With r2SCAN, we obtain for SrCuSi2 (P21/m) (remark: doubtful: this method may have relaxed the cell to another structure than the given one) an average volume per atom of 19 Å3/atom.

With PBEsol, we obtain for a (100)-oriented surface of FePt3Ga (C2/c) (t_film = 8.7 Å) a calculated energy gap of 0.0 eV.

Calculations on a (11-20)-oriented surface of IrRh2Pt (R-3m) (t_film = 5.4 Å) with r2SCAN+SOC (remark: doubtful: it includes the strain energy of another functional's geometry) yield a surface energy per unit area of 2.7 J m⁻².

Calculations on HfTa2WC4 (Cm) with rVV10 (remark: doubtful: it includes the strain energy of another functional's geometry) yield a ΔEf of -0.5 eV per atom.

Calculations on the (110) surface of CrNi4 (I4/m) (11.7 Å film) with HLE17 yield a WF of 4.9 eV.

With PBEsol, we obtain for the (100) surface of Pd2AuIn2 (P4/mbm) (3.7 Å film) a calculated energy gap of 0.0 eV.

Calculations on a neutral Ga monovacancy (site 2 of 2) in ordered BaIn0.5Ga1.5 (Fmmm) (supercell size: 24 atoms) with PBEsol yield an electronic density of states near the Fermi level (within about 0.4 eV) of 0.671 states/eV per atom.

Experiment gives undoped BiNbO4 (P-1) a band gap of 3.36 eV (powder, diffuse reflectance). Calculations on Sc replacing Nb (site 1 of 2) in triclinic bismuth niobate (substituted fraction x = 1/4) with PBEsol yield a calculated largest gap near EF of 1.836 eV and a calculated gap between the highest occupied and lowest unoccupied levels of 0.551 eV.

With PBEsol, we obtain for ordered Cd0.5Hg0.25Zn0.25S (Pm) a shear modulus (VRH average) of 19.76 GPa, a Hill-averaged Young's modulus of 53.73 GPa and a Poisson's ratio from the Hill-averaged bulk and shear moduli of 0.360.

Calculations on a (11-20)-oriented surface of CsClF6 (R-3m) (t_film = 5.7 Å) with HSE06 yield a calculated energy gap of 4.5 eV.

With PET-OMat-S (machine-learned potential), we obtain for Ti replacing Hf (site 2 of 2) in Hf3Ta2NbC6 (P-3m1) (substituted fraction x = 1/9) a ΔE_sub of 0.4 eV.

With LDA, we obtain for ordered InAs0.5Sb0.5 (C2/m) (remark: doubtful: it includes the strain energy of another functional's geometry) a ΔEf of 0.0 eV per atom.

Calculations on ordered Cd0.5Mg0.375Zn0.125S0.25Te0.75 (Cm) with r2SCAN yield a theoretical density of 4.747 g/cm^3, an average nearest-neighbor distance of 2.671 Å, an a-axis length of 30.11 Å, a length of lattice vector b of 4.431 Å, a lattice constant c of 7.689 Å and a conventional unit cell angle β of 104.8 °.

With BEEF-vdW, we obtain for FeRuCo4Ga8 (P4/mmm) a total magnetic moment per atom of 0.0 Bohr magnetons per atom.

With PBEsol, we obtain for a (100)-oriented surface of YZnSbO (P4/nmm) (t_film = 8.1 Å) an ionization potential (IP) of 3.0 eV.

Calculations on BeCdSeTe (P3m1) with MACE-MPA-0 (machine-learned potential) yield an average volume per atom of 26 Å3/atom.